{"compound": "Cs2CdGe3Se8", "space_group": "P212121, No. 19", "method": "DFT (PBEsol)", "calculated band gap [eV]": 1.43, "observed": "band gap 2.49 eV (orthorhombic)"}
{"compound": "antiferroelectric potassium cyanide", "method": "MACE-MPA-0 (a learned potential that was trained on PBE), at its own relaxed structure and not DFT's", "formation energy [eV/atom]": -0.23, "observed": "KCN (Fm-3m): formation enthalpy -113 kJ/mol (298 K)"}
{"compound": "Nd3Ni13B2", "space_group": "P6/mmm, No. 191", "method": "AM05", "volume [Å³/atom]": 12.7, "observed": "volume 13.14 Å³/atom (diffraction)"}
{"compound": "cubic chromium mononitride", "method": "r²SCANh", "volume [Å³/atom]": 8.9, "observed": "volume 8.92 Å³/atom (diffraction)"}
{"compound": "columbite cobalt(II) niobate", "method": "r²SCAN+D4", "lattice constant a [Å]": 14.081, "lattice constant b [Å]": 5.708, "lattice constant c [Å]": 5.022, "observed": "a = 14.134, b = 5.702, c = 5.038 Å (orthorhombic columbite, 2.5 K, Pbcn setting, diffraction, on the paper's own axes)"}
{"compound": "BaSO4", "space_group": "Pnma", "method": "optB86b-vdW", "volume [Å³/atom]": 14.4, "observed": "volume 14.45 Å³/atom (diffraction)"}
{"compound": "tetragonal potassium azide", "method": "r²SCANh", "electronic permittivity": 2.44, "observed": "electronic permittivity 2.3"}
{"compound": "Ti2AlN MAX phase", "method": "vdW-DF-cx", "bulk modulus [GPa]": 164, "observed": "bulk modulus 169 GPa (MAX phase)"}
{"compound": "CsTmZnTe3", "space_group": "Cmcm, No. 63", "method": "vdW-DF2", "lattice constant a [Å]": 4.546, "lattice constant b [Å]": 17.238, "lattice constant c [Å]": 11.978, "observed": "a = 4.347, b = 16.712, c = 11.516 Å (153 K, diffraction, on the paper's own axes)"}
{"compound": "pyrite-type RhSe2", "space_group": "Pa-3", "method": "r²SCAN+D3", "volume [Å³/atom]": 18.2, "observed": "volume 17.84 Å³/atom (diffraction)"}
{"compound": "CaSnSiO5", "space_group": "C2/c, No. 15", "method": "revPBE", "static dielectric constant": 18.1, "observed": "static permittivity 11.4 (polycrystal, microwave dielectric measurement)"}
{"compound": "CsCu2I3", "space_group": "Cmcm, No. 63", "method": "r²SCAN0", "volume [Å³/atom]": 36.1, "observed": "volume 35.30 Å³/atom (diffraction)"}
{"compound": "tetragonal WSi2", "space_group": "I4/mmm", "method": "r²SCAN+rVV10, corrected for spin-orbit coupling", "formation energy [eV/atom]": -0.31, "observed": "formation enthalpy -92.9 kJ/mol (tetragonal)"}
{"compound": "InVO4", "space_group": "Cmcm", "method": "DFT (r2SCAN)", "lattice constant a [Å]": 5.743, "lattice constant b [Å]": 8.528, "lattice constant c [Å]": 6.644, "observed": "a = 5.733, b = 8.501, c = 6.559 Å (powder XRD, on the paper's own axes)"}
{"compound": "KSb", "space_group": "P21/c, No. 14", "system": "r2SCAN+rVV10 optimized structure", "method": "CAM-B3LYP", "calculated least direct gap [eV]": 3.66, "observed": "band gap 0.9 eV"}
{"compound": "wurtzite-derived Zn2PN3", "method": "revTPSS", "lattice constant a [Å]": 9.355, "lattice constant b [Å]": 5.475, "lattice constant c [Å]": 4.940, "observed": "a = 9.418, b = 5.44, c = 4.948 Å (powder X-ray diffraction, on the paper's own axes)"}
{"compound": "YAu2", "space_group": "I4/mmm, No. 139", "method": "r²SCAN, corrected for spin-orbit coupling", "formation energy [eV/atom]": -0.93, "observed": "formation enthalpy -253.8 kJ/mol, or -0.8768 eV/atom (high-temperature direct synthesis calorimetry)"}
{"compound": "chalcopyrite cadmium silicon diarsenide", "system": "geometry: r2SCAN", "method": "HSE06, changed by as much as spin-orbit coupling changes the semilocal one", "calculated band gap [eV]": 1.39, "observed": "band gap 1.55 eV"}
{"compound": "alpha-lithium ferrophosphate", "method": "hybrid DFT (HSE06)", "formation energy [eV/atom]": -2.27, "observed": "formation enthalpy -1616 kJ/mol (high-temperature drop calorimetry)"}
{"compound": "neodymium aluminum oxide perovskite", "space_group": "R-3c, No. 167", "method": "r²SCANh", "volume [Å³/atom]": 10.5, "observed": "volume 10.69 Å³/atom (diffraction)"}
{"compound": "spinel Yb2CdS4", "method": "vdW-DF-cx", "volume [Å³/atom]": 24.1, "observed": "volume 24.24 Å³/atom (diffraction)"}
{"compound": "zircon-type yttrium vanadate", "method": "DFT (r2SCAN)", "highest phonon at Γ with LO-TO splitting [cm⁻¹]": 968}
{"compound": "zinc-blende aluminium phosphide", "method": "PBE+D3", "static dielectric constant": 10.2, "observed": "static permittivity 9.8 (zincblende, 298 K)"}
{"compound": "Tl2TeI6", "space_group": "P21/c, No. 14", "method": "r²SCAN+rVV10", "volume [Å³/atom]": 40.1, "observed": "volume 40.12 Å³/atom (diffraction)"}